Crystal & Symmetry & System & Theory & Remark & Result & observed \\
\hline
cubic Al1 Ir1 Nb1 Ti1 & F-43m, cubic & - & OFR2 & not the ground state & DOS within ~0.2 eV of E_F 0.564 states/eV per atom; average v_F 2.392 10⁵ m/s; spin polarisation of the electronic states near the Fermi level -1.05 %; maximum local spin moment 1.478 μB & - \\
LuNbO4 & P2/c & - & PBEsol & - & cell volume per atom 11.6 Å³/atom & - \\
B19 TiAu martensite & - & -2% biaxial strain in the (100) plane & PBEsol & - & cell volume per atom 15.9 Å³/atom & unstrained TiAu (Pm-3m): volume 17.23 Å³/atom (diffraction) \\
CsKH2I4 & I422 & - & PBEsol & - & cell volume per atom 37.6 Å³/atom & - \\